Calculated properties

## CuTlSe2 [P-4m2]
rMS-RPBEl results
volume: 26.2 Å³ per atom
observed: CuTlSe2 (I-42d): volume 24.81 Å³/atom (diffraction)

## In4N2PSb [P3m1], -3% biaxial strain in the (0001) plane
GAM results
volume: 22.8 Å³ per atom